First-principles data

optB88-vdW gives BaHfS3 (P4mm) (remark: doubtful: it includes the strain energy of another functional's geometry) an energy of formation of -2.11 eV per atom.
r²SCAN gives Mo2TiHf (P2/m) a volume of 17.0 Å³ per atom.
GGA-PBE gives TaMoN2 (P3m1) (remark: doubtful: it includes the strain energy of another functional's geometry) an energy of formation of -0.42 eV per atom.
GGA-PBEsol predicts that GaSb has a volume of 28.5 Å³ per atom.
PW91 predicts that a 2D slab of SnSb2Te4 (-1.2% in-plane biaxial strain) has a calculated band gap of 0.66 eV.
GGA-PBEsol predicts that Al3P2Sb (P3m1) has a density of 3.164 g/cm³, a mean distance to the nearest neighbour of 2.414 Å, a lattice constant a of 4.021 Å, a lattice constant c of 9.917 Å and a mean distance from the Al site to its 4 nearest neighbours of 2.473 Å.
PW91 gives a sheet of MoTe2 (+1.5% uniaxial strain in its plane, at right angles to a shortest lattice vector) a density of states within about 0.2 eV of the Fermi level of 0.247 states/eV per atom.
GGA-PBE predicts that Zn2As2O7 (C2/m) (under biaxial strain of +2.4% in the (010) plane) has a volume of 12.8 Å³ per atom. As measured, unstrained Zn2As2O7 (C2/c) has a volume of 12.13 Å³/atom (240 K, diffraction).
GGA-PBE gives PbSb2O6 (R3) a mean electron mass of 2.03 electron masses.
HSE06@PBE gives a 2D slab of InSe a calculated band gap of 2.04 eV.
r²SCAN gives a 2D slab of MoTiSe2Te2 (remark: doubtful: it includes the strain energy of another functional's geometry) an energy of formation of -0.65 eV per atom.
r2SCAN+D3(BJ) gives MgI2 (P42/nmc) (remark: doubtful) a hole mass (harmonic mean over directions) of 1.750 m_e.
B3LYP predicts that HgCdPBr (Pmm2) has a calculated band gap of 2.03 eV.
GGA-PBEsol predicts that K2SbNbO6 (P4/mmm) has a volume of 12.6 Å³ per atom.
GGA-PBEsol predicts that γ-TiAl (P4/mmm) has a resistivity times mean free path, ρλ (in the basal plane) of 8.126 10⁻¹⁶ Ω m² and a resistivity times mean free path, ρλ (along c) of 10.19 10⁻¹⁶ Ω m².
GGA-PBE predicts that ZrTaC (P3m1) has a density of states within about 0.2 eV of the Fermi level of 1.008 states/eV per atom and a mean Fermi velocity of 2.783 10⁵ m/s.